Highest zone-center phonon (calculated without LO-TO splitting): theory against experiment

### BiF5 (I4/m)
| source | value | notes |
|---|---|---|
| r²SCAN+rVV10 | 598 cm⁻¹ | calculated |
| PBE+D3(BJ) | 559.5 cm⁻¹ | calculated |
| DFT-HSE06 | 621 cm⁻¹ | calculated |
| experiment | 618 cm⁻¹ | powder, 293 K, infrared spectroscopy |

### cubic GaP
| source | value | notes |
|---|---|---|
| DFT-r2SCAN | 361.8 cm⁻¹ | calculated |
| PBE0 | 364 cm⁻¹ | calculated |
| DFT-PBE | 344.9 cm⁻¹ | calculated |
| experiment | 364.2 cm⁻¹ | far-infrared ellipsometry |
| experiment | 367 cm⁻¹ | zinc blende, Raman spectroscopy |

### BaFe2As2 (I4/mmm)
| source | value | notes |
|---|---|---|
| DFT-r2SCAN | 262 cm⁻¹ | calculated |
| experiment | 268 cm⁻¹ | tetragonal ThCr2Si2-type, paramagnetic, single crystal, 140 K, Raman scattering |
| experiment | 260 cm⁻¹ | ThCr2Si2-type, single crystal, Raman scattering |

### Sr2CdWO6 (P21/c)
| source | value | notes |
|---|---|---|
| DFT-r2SCAN | 816 cm⁻¹ | calculated |
| experiment | 824 cm⁻¹ | powder, Raman |

### rock-salt BaO
| source | value | notes |
|---|---|---|
| PBE0 | 100 cm⁻¹ | calculated |
| DFT-HSE06 | 95.8 cm⁻¹ | calculated |
| DFT-r2SCAN | 103.9 cm⁻¹ | calculated |
| experiment | 146 cm⁻¹ | infrared TO mode |

### Zn2P2S6 (C2/m)
| source | value | notes |
|---|---|---|
| rVV10 | 525 cm⁻¹ | calculated |
| DFT (LDA) | 560.6 cm⁻¹ | calculated |
| HSE06+D3(BJ) | 594.2 cm⁻¹ | calculated |
| experiment | 580.4 cm⁻¹ | monoclinic layered, 10 K, Raman spectroscopy |
| experiment | 577.8 cm⁻¹ | 295 K, Raman |
| experiment | 578 cm⁻¹ | at room temperature, by Raman spectroscopy, on a single crystal |

### α-MoO3 (Pnma)
| source | value | notes |
|---|---|---|
| DFT (LDA) | 1045 cm⁻¹ | calculated |
| DFT-r2SCAN | 1059 cm⁻¹ | calculated |
| DFT-PBEsol | 1037 cm⁻¹ | calculated |
| experiment | 996 cm⁻¹ | 298 K, b_u Mo-O stretch, infrared |
| experiment | 1004 cm⁻¹ | 298 K, b_u Mo-O stretch, infrared |
| experiment | 995 cm⁻¹ | α, orthorhombic, powder, Raman-active modes only, Raman scattering |

### alpha-As2Te3 (C2/m)
| source | value | notes |
|---|---|---|
| PET-MAD-S 1.6+D3(BJ) (machine-learned potential) | 199.5 cm⁻¹ | calculated |
| DFT (LDA) | 193.5 cm⁻¹ | calculated |
| PET-OMat-S+D3(BJ) (machine-learned potential) | 197.8 cm⁻¹ | calculated |
| experiment | 200 cm⁻¹ | alpha, monoclinic, powder, 300 K, Raman spectroscopy |

### Cu2ZnSnS4 (I-4)
| source | value | notes |
|---|---|---|
| DFT (LDA) | 352 cm⁻¹ | calculated |
| DFT-r2SCAN | 344.1 cm⁻¹ | calculated |
| DFT-PBE | 321.2 cm⁻¹ | calculated |
| experiment | 352 cm⁻¹ | single crystal, polarised Raman scattering |

### Co2SiO4 (Fd-3m)
| source | value | notes |
|---|---|---|
| r²SCAN+U | 834 cm⁻¹ | calculated |
| experiment | 838 cm⁻¹ | Raman |

### Sr2CuO2Cl2 (I4/mmm)
| source | value | notes |
|---|---|---|
| DFT-r2SCAN | 510 cm⁻¹ | calculated |
| experiment | 512 cm⁻¹ | infrared |
| experiment | 525 cm⁻¹ | infrared |

### Li2O (Fm-3m)
| source | value | notes |
|---|---|---|
| DFT-PBEsol | 537.6 cm⁻¹ | calculated |
| DFT-HSE06 | 541.6 cm⁻¹ | calculated |
| DFT (LDA) | 561.9 cm⁻¹ | calculated |
| experiment | 520 cm⁻¹ | antifluorite, powder, Raman spectroscopy |

### K2PdC2 (P-3m1)
| source | value | notes |
|---|---|---|
| DFT-r2SCAN | 1868 cm⁻¹ | calculated |
| DFT-PBE | 1836 cm⁻¹ | calculated |
| DFT-PBEsol | 1828 cm⁻¹ | calculated |
| experiment | 1850 cm⁻¹ | powder, Raman |

### Cs2UO2Cl4 (C2/m)
| source | value | notes |
|---|---|---|
| DFT-PBEsol | 884.6 cm⁻¹ | calculated |
| r²SCAN+rVV10 | 906 cm⁻¹ | calculated |
| DFT-r2SCAN | 910 cm⁻¹ | calculated |
| experiment | 922 cm⁻¹ | infrared spectroscopy |

### LiOH·H2O (C2/m)
| source | value | notes |
|---|---|---|
| r²SCAN+rVV10 | 3723 cm⁻¹ | calculated |
| experiment | 3570 cm⁻¹ | diffuse-reflectance infrared spectroscopy |

### zircon-type HoVO4
| source | value | notes |
|---|---|---|
| DFT-r2SCAN | 921 cm⁻¹ | calculated |
| experiment | 891 cm⁻¹ | Raman |